Computed values

crystal & space group & case & theory & result & measured \\
\hline
K2B11C & I4mm & - & r²SCAN & calculated VBM–CBM gap 0.00 eV & - \\
BaPdAs₂ & Cmcm & - & r²SCAN & formation enthalpy -0.93 eV per atom & - \\
TlAtF₆ & R3̄ & - & r²SCAN & magnetization M 0.00 μ_B/atom & - \\
CuBS₂ & I4̄2d & - & r2SCAN+rVV10 & magnetization M 0.00 μ_B/atom & - \\
KSnP & R3̄m & - & r2SCAN+rVV10 & magnetization M 0.00 μ_B/atom & - \\
Li₃Co₄O₈ & P3̄m1 & - & r²SCAN & formation enthalpy -1.60 eV per atom & - \\
Mn5Ir2PtN & P4/mmm & - & r²SCAN & atomic volume 13.0 Å^3/atom & - \\
BaCo₂O₄ & Ama2 & - & r²SCAN & largest site-resolved magnetic moment 2.53 μ_B; J_s 0.00 T; FM stabilisation energy against the most favourable competing order -295 meV per magnetic atom & - \\
CsAl(SeO₃)₂ & P6₃mc & - & GGA-PBE & calculated direct band gap 4.35 eV & - \\
Ti₂PoO₆ & P3̄1m & - & r²SCAN & atomic volume 11.9 Å^3/atom & - \\
PdBi₂ & Pnnm & compare: structure & RPBE against the same structure & relative energy ΔE_RPBE with respect to the trial's reported lower-energy structure 61 meV/atom & - \\
CsCu2Sb & I41/amd & - & HSEsol & calculated direct band gap 1.62 eV; theoretical density 4.81 g cm⁻³ & - \\
YIn(AsO₄)₂ & I4̄m2 & - & r2SCANh & atomic volume 12.5 Å^3/atom & - \\
Th13Co8Au6Sn13 & R3 & - & r²SCAN & formation enthalpy -0.58 eV per atom & - \\
K3Cu4F12 & I4mm & - & r²SCAN & formation enthalpy -2.19 eV per atom & - \\
TiIrGe & Pnma & - & r²SCAN & atomic volume 15.2 Å^3/atom & - \\
Cd₂P₃I & C2/c & - & r²SCAN & atomic volume 24.2 Å^3/atom & Cd2P3I (Cc): volume = 23.74 Å³/atom (diffraction) \\
KAg2SI & Fmm2 & - & HSE & calculated VBM–CBM gap 1.67 eV & - \\
La₂SbI₂ & R3̄m & - & r2SCAN+D3 & formation enthalpy -1.66 eV per atom & - \\
Li₂Cu₅S₅ & P3m1 & - & GGA-PBEsol & formation enthalpy -0.48 eV per atom & - \\
CsCeAuSe₃ & Cmcm & - & HSE & calculated direct band gap 1.57 eV & - \\
GdPd₂Cd₆ & R3̄ & - & GGA-PBE & magnetization M 0.80 μ_B/atom & - \\
Ni6SnSb & Pmm2 & - & r²SCAN & atomic volume 12.5 Å^3/atom & - \\
Rb2CuMnF6 & I4/mmm & - & r2SCAN+U & theoretical density 4.59 g cm⁻³; signed distance to the hull of all other phases (positive above) -2 meV/atom & - \\
CaLaCu2O4 & I-42m & - & GGA-PBE & theoretical density 5.89 g cm⁻³; signed distance to the hull of all other phases (positive above) 85 meV/atom; atomisation energy per atom 5.17 eV per atom; density of states at the Fermi level 0.15 per eV per atom & - \\
K₅Na₃O₄ & P4̄2m & - & HSE & calculated direct band gap 3.18 eV; theoretical density 2.42 g cm⁻³; signed distance to the hull of all other phases (positive above) 56 meV/atom & - \\
FeO(OH) & P213 & - & r2SCAN+U & formation enthalpy -1.38 eV per atom & FeO(OH) (goethite, Pnma): formation enthalpy = -562.6 kJ/mol (298.15 K) \\
CeGaSi2 & P-3m1 & - & r²SCAN & magnetization M 0.24 μ_B/atom & - \\
Ba₂ZnH₆ & C2 & - & HSE & calculated VBM–CBM gap 3.46 eV & - \\
carbon dioxide & Pa3̄ & - & r²SCAN & ε_∞ (r2SCAN) 1.94 & - \\
YZnSn₂ & P4/nmm & - & r²SCAN & theoretical density 7.00 g cm⁻³; signed distance to the hull of all other phases (positive above) 32 meV/atom; atomisation energy per atom 3.51 eV per atom; density of states at the Fermi level 0.39 per eV per atom & - \\
BaReO₃Cl₃ & P31c & - & r2SCAN+rVV10 & atomic volume 23.4 Å^3/atom & - \\